Formula; Symmetry; System; Method; Result; lab value
BGe₂P; I-42d, No. 122; -; PBEsol; compression modulus 107 GPa; -
Cs3La3Te5S; Cm; -; TM; "hole effective mass m_h* harmonically averaged over directions 0.798 m_e; energy relative to the composition-weighted average of CsLaTe₂ and CsLaS₂ in their R3m forms 9.308 meV per atom"; -
Ga2AlB3N2P4; Cm; -; PET-MAD-S 1.6 (machine-learned potential); lowest q = 0 optical phonon frequency ν_opt (minus sign if imaginary) 85.28 cm⁻¹; -
AgInTe2; I-42d; +2.25% uniaxial strain along [110], other dimensions held; PBEsol; lowest q = 0 optical phonon frequency ν_opt (minus sign if imaginary) 32.72 cm⁻¹; -
Zn2NH; R-3m; -; vdW-DF3-opt1; lowest q = 0 optical phonon frequency ν_opt (minus sign if imaginary) -580.7 cm⁻¹; -
Rb2PbZnF6; Fm-3m; -; LDA; calculated energy gap 3.74 eV; -
orthorhombic NiGe; -; under biaxial strain of +1.6% in the (010) plane, other dimensions fixed; r²SCAN; lowest q = 0 optical phonon frequency ν_opt (minus sign if imaginary) 102.2 cm⁻¹; -
rock-salt ZnO; -; -; TM; mean atomic volume 9.9 Å³/atom; ZnO (P63mc): volume 11.90 Å³/atom (298 K, diffraction)
AgTi; Pmma, No. 51; -; WC; "electronic DOS in a window of about ±0.2 eV centered on the Fermi energy 0.939 states/eV per atom; mean Fermi speed 3.049 10⁵ m/s; spin polarization around the Fermi energy 11.90 %; maximum local spin moment 0.770 Bohr magnetons"; -
Cu₂AgSbTe₄; I-42m, No. 121; -; PET-MAD-S 1.6 (machine-learned potential); enthalpy of formation -0.08 eV/atom; -
NbTaMg₄N₆; C2, No. 5; -; vdW-DF3-opt1; mean atomic volume 12.2 Å³/atom; -
NaBHfO₄; I-4, No. 82; using the NaBTiO₄ cell parameters; EV93; calculated minimum direct band gap 5.432 eV; -